CrSiAsO [Pmc2$_1$, #26] was studied in DFT-r2SCAN, where its calculated direct gap E$_g$^dir equals 0.22 eV. CuInZrS3 [Cmcm] was studied in GW (G₀W₀@r2SCAN), where its calculated direct gap E$_g$^dir equals 1.36 eV, its QP weight at the VBM equals 0.72, its quasiparticle renormalization factor Z at the CBM equals 0.74, its calculated electronic band gap E$_g$ with SOC included equals 1.34 eV and its calculated direct gap E$_g$,dir with spin-orbit coupling included equals 1.36 eV. Within GW (G₀W₀@r2SCAN), AgSc(SeO4)2 [C2/m] is found to have a calculated direct gap E$_g$^dir of 5.62 eV, a calculated electronic band gap E$_g$ with SOC included of 5.30 eV and a calculated direct gap E$_g$,dir with spin-orbit coupling included of 5.56 eV. Within G₀W₀@HSE06, cesium metavanadate [Pbcm, #57] (based on the r2SCAN crystal structure) is found to have a calculated direct gap E$_g$^dir of 5.91 eV. Cs$_2$Ce$_2$HfS$_6$ [C2/m, #12] was studied in DFT-HSE06, where its calculated direct gap E$_g$^dir equals 2.81 eV. lanthanum oxyselenide [P-3m1, #164] was studied in GW (G₀W₀@r2SCAN), where its calculated direct gap E$_g$^dir equals 4.07 eV, its calculated electronic band gap E$_g$ with SOC included equals 3.70 eV and its calculated direct gap E$_g$,dir with spin-orbit coupling included equals 3.96 eV. AgIn2PSe2 [I-4m2] was studied in GW (G₀W₀@r2SCAN), where its calculated direct gap E$_g$^dir equals 0.94 eV, its calculated electronic band gap E$_g$ with SOC included equals 0.90 eV and its calculated direct gap E$_g$,dir with spin-orbit coupling included equals 0.90 eV. Pt$_2$Se$_3$S [P-3m1, #164] was studied in GW (G₀W₀@HSE06), where its calculated direct gap E$_g$^dir equals 0.92 eV. scheelite-type lanthanum arsenate was studied in GW (G₀W₀@r2SCAN), where its calculated direct gap E$_g$^dir equals 7.11 eV, its calculated electronic band gap E$_g$ with SOC included equals 7.11 eV and its calculated direct gap E$_g$,dir with spin-orbit coupling included equals 7.11 eV. Within GW (G₀W₀@r2SCAN), Cu$_2$CdGeSe$_3$S [Cm, #8] is found to have a calculated direct gap E$_g$^dir of 0.86 eV, a calculated electronic band gap E$_g$ with SOC included of 0.84 eV and a calculated direct gap E$_g$,dir with spin-orbit coupling included of 0.84 eV. In the lab, Cu2ZnGeS4 (I-4) shows a band gap of 1.85 eV (kesterite, direct). Within G₀W₀@PBE, kesterite-type copper zinc germanium sulfide (based on the r2SCAN crystal structure) is found to have a calculated direct gap E$_g$^dir of 1.78 eV. K$_2$Ce$_2$HfS$_6$ [C2/m, #12] was studied in DFT-HSE06, where its calculated direct gap E$_g$^dir equals 2.81 eV. Sr$_4$BiO$_6$ [R-3c, #167] was studied in DFT-HSE06, where its calculated direct gap E$_g$^dir equals 1.15 eV. Within GW (G₀W₀@HSE06), AgCuHgGeTe$_4$ [I-4, #82] is found to have a calculated direct gap E$_g$^dir of 0.32 eV. Within G₀W₀@r2SCAN, plus r2SCAN's shift by spin-orbit coupling, Ruddlesden–Popper Sr3Ti2O7 [I4/mmm] (on the r2SCAN structure) is found to have a calculated direct gap E$_g$^dir of 3.97 eV. In experiments on Cu2GaAlTe4 (alloy, I-42d), the band gap is 1.42 eV (nanostructure). Within GW (G₀W₀@r2SCAN), Cu$_2$GaAlTe$_4$ [I-42m, #121] is found to have a calculated direct gap E$_g$^dir of 1.29 eV, a calculated electronic band gap E$_g$ with SOC included of 1.07 eV and a calculated direct gap E$_g$,dir with spin-orbit coupling included of 1.13 eV. Within GW (G₀W₀@r2SCAN), Sr$_2$ZnMoO$_6$ [I4/m, #87] is found to have a calculated direct gap E$_g$^dir of 3.97 eV, a QP weight at the VBM of 0.74, a quasiparticle renormalization factor Z at the CBM of 0.77 and a calculated direct gap E$_g$,dir with spin-orbit coupling included of 3.97 eV. LaY$_3$(BO$_3$)$_4$ [R32, #155] was studied in GW (G₀W₀@r2SCAN), where its calculated direct gap E$_g$^dir equals 7.43 eV, its calculated electronic band gap E$_g$ with SOC included equals 7.36 eV and its calculated direct gap E$_g$,dir with spin-orbit coupling included equals 7.36 eV. stannite-type Cu$_2$CdSiTe$_4$ was studied in GW (G₀W₀@r2SCAN), where its calculated direct gap E$_g$^dir equals 1.35 eV, its calculated electronic band gap E$_g$ with SOC included equals 1.18 eV and its calculated direct gap E$_g$,dir with spin-orbit coupling included equals 1.18 eV. Within DFT-HSE06, iron thioaluminate [Fd-3m, #227] is found to have a calculated direct gap E$_g$^dir of 2.61 eV. copper(I) dicyanamide [Cmcm, #63] was studied in GW (G₀W₀@r2SCAN), where its calculated direct gap E$_g$^dir equals 4.18 eV, its calculated electronic band gap E$_g$ with SOC included equals 4.08 eV and its calculated direct gap E$_g$,dir with spin-orbit coupling included equals 4.15 eV. Experiment gives BaCu2S2 (Pnma) a band gap of 2.3 eV (α). BaCu2S2 [Pnma] was studied in GW (G₀W₀@r2SCAN), where its calculated direct gap E$_g$^dir equals 2.18 eV, its calculated electronic band gap E$_g$ with SOC included equals 2.15 eV and its calculated direct gap E$_g$,dir with spin-orbit coupling included equals 2.17 eV. Within GW (G₀W₀@HSE06), Cu2HgSnTe2S2 [C2] is found to have a calculated direct gap E$_g$^dir of 0.66 eV. Within GW (G₀W₀@r2SCAN), La3SbO3 [C2/m] is found to have a calculated direct gap E$_g$^dir of 1.72 eV, a calculated electronic band gap E$_g$ with SOC included of 1.57 eV and a calculated direct gap E$_g$,dir with spin-orbit coupling included of 1.71 eV.